Calculations on α′-Ag3In [No. 221] with PBEsol yield a lowest optical phonon frequency at Γ (imaginary shown as negative) of 97.31 cm⁻¹.
Calculations on NaAlVO4 [I-4] with HSE06 yield a largest local magnetic moment (spin contribution) of 0.925 μB.
With PBEsol, we obtain for CsK2Ag3Sb2 [R-3m] (remark: doubtful) a static dielectric constant of 13.
With PBEsol, we obtain for Mg2ZnSeTe2 [I-4m2] a directional harmonic mean hole mass ⟨1/m_h*⟩⁻¹ of 0.344 m_0, a Hill shear modulus of 16.14 GPa, a Hill Young's modulus E_H of 43.15 GPa, an elastic tensor component C11 of 71.66 GPa and an elastic tensor component C12 of 24.02 GPa.
With MS2, we obtain for hexagonal C1 F1 Na1 O3 Sr1 [No. 187] a volume per atom of 15 Å^3/atom.
With MACE-MPA-0 (machine-learned potential), we obtain for tetragonal Ca1 Ir1 Ru1 Si2 [No. 119] an elastic tensor component C44 of 53.88 GPa, a Poisson's ratio from the Hill-averaged bulk and shear moduli of 0.259, a speed of sound (longitudinal, polycrystalline) of 5.223 km s⁻¹, a polycrystalline transverse sound velocity of 2.978 km s⁻¹ and a Debye temperature from elastic wave velocities of 382.7 K.
With PBEsol, we obtain for cubic Au1 Ge1 Sc1 [No. 216] a volume per atom of 20 Å^3/atom. Experimentally, Au1 Ge1 Sc1 (P63mc) has a volume of 18.34 Å³/atom (diffraction).
With SevenNet-0 (machine-learned potential), we obtain for rhombohedral Mg2 Pb5 Se2 Te5 [No. 160] an enthalpy of formation of -0.5 eV atom⁻¹.
Calculations on Ni2Si [P4/nmm] with PET-OMat-S (machine-learned potential) yield a volume per atom of 11 Å^3/atom. When Ni2Si (P63/mmc) is measured, the volume is 10.51 Å³/atom (diffraction).
Calculations on hexagonal Nb1 Rh2 [No. 194] with PBEsol yield an enthalpy of formation of -0.4 eV atom⁻¹.
Calculations on monoclinic H1 S2 Sb1 [No. 12] (+1.6% equibiaxial strain in (010)) with HSE06+D3(BJ) yield a volume per atom of 20 Å^3/atom.
With PBEsol, we obtain for Mg3Zn2S4Te [P1] a static dielectric constant of 8.
Calculations on monoclinic In3 Sc2 Se6 Y1 [No. 12] with r²SCAN yield a volume per atom of 27 Å^3/atom.
Calculations on Nb6RhPt [Pm-3] with LAK yield a calculated electronic band gap of 0.0 eV.
With LDA (VWN), we obtain for tetragonal Cd1 Pt1 W1 [No. 129] (-3% equibiaxial strain in (001)) an average DOS within approximately ±0.2 eV of the Fermi level of 0.406 states/eV per atom.
With HISS, we obtain for tetragonal Cu2 Ga1 In1 S4 [No. 82] (using the Cu2InGaSe4 cell parameters) a calculated E_g (direct) of 1.713 eV.
With PBEsol, we obtain for TiFe2Co2Au [Imm2] (remark: doubtful) a mixing energy relative to TiCo4Au and TiFe4Au in the F-43m structure of -30.43 meV per atom, a Poisson's ratio from the Hill-averaged bulk and shear moduli of 0.282, a speed of sound (longitudinal, polycrystalline) of 5.540 km s⁻¹, a polycrystalline transverse sound velocity of 3.052 km s⁻¹ and a Debye temperature from elastic wave velocities of 438.3 K.
With HSE06, we obtain for rhombohedral Cd3 Mg2 S3 Te2 [No. 160] (uniaxial [11-20] strain of +1.6%, laterally clamped) a calculated E_g (direct) of 1.010 eV, an E_strained − E_unstrained of 1.673 meV per atom and a longitudinal stress in uniaxial tension (+) or compression (−) of 1.173 GPa.
With DD-r²SCANH, we obtain for triclinic Li2 S2 Sc1 Se2 Tl1 [No. 1] (uniaxial [010] strain of -2.25%, laterally clamped) a calculated electronic band gap of 3.0 eV.
With PET-OMat-S (machine-learned potential), we obtain for monoclinic Br2 Cl4 Cs1 In1 Mg1 [No. 5] an enthalpy of formation of -1.7 eV atom⁻¹.
With GLLB-SC, we obtain for hexagonal N2 Se1 Zr2 [No. 194] (+0.5% equibiaxial strain in (0001)) a calculated E_g (direct) of 2.491 eV.
With r²SCAN, we obtain for monoclinic Ge4 S1 Se2 Sn2 Te3 [No. 8] a directional harmonic mean hole mass ⟨1/m_h*⟩⁻¹ of 0.168 m_0 and a highest Γ-point phonon frequency of the simulation cell of 232.7 cm⁻¹.
With PBEsol, we obtain for trigonal Cu8 Ni1 Ru3 [No. 164] (using the Co3NiCu8 cell parameters) an average DOS within approximately ±0.4 eV of the Fermi level of 0.656 states/eV per atom.
Calculations on tetragonal Ca1 La1 Y1 Zn1 [No. 139] with r²SCAN yield a volume per atom of 32 Å^3/atom.
Calculations on rhombohedral Ga1 O3 Sb1 [No. 160] (at 1.5 gigapascals) with r²SCAN yield a lowest optical phonon frequency at Γ (imaginary shown as negative) of 190.6 cm⁻¹, an average electronic part of the relative permittivity of 4.670, an orientationally averaged refractive index in the long-wavelength limit of 2.161 and a double refraction (n_e − n_o) of -0.097.
Calculations on orthorhombic Bi1 Fe2 O8 Sb1 [No. 71] (uniaxially strained by +1.6% along [100]) with r²SCAN (remark: without LO-TO splitting) yield a highest Γ-point phonon frequency of 702 cm⁻¹.
Calculations on rhombohedral S2 Zr1 [No. 166] with r²SCAN+D3(BJ) yield a volume per atom of 23 Å^3/atom.
Calculations on orthorhombic Al1 As2 B1 [No. 25] ((001)-plane biaxial strain: +3%, cell clamped out of plane) with DD-RSH-CAM yield a calculated E_g (direct) of 0.980 eV.
With GFN1-xTB (tight binding), we obtain for In2Al3P4As [R3m] a bulk modulus of 67 GPa.
Calculations on trigonal Hg2 Mg1 Te8 Zn5 [No. 156] with rVV10 yield a calculated E_g (direct) of 0.153 eV.
Calculations on AuC2N3 [Cmcm] (+2.4% biaxial strain in the (001) plane, other dimensions held) with rVV10 yield a calculated electronic band gap of 2.3 eV.
With r²SCAN, we obtain for rhombohedral Al5 As2 Sb3 [No. 166] (-1% equibiaxial strain in (11-20)) a lowest optical phonon frequency at Γ (imaginary shown as negative) of 46.66 cm⁻¹.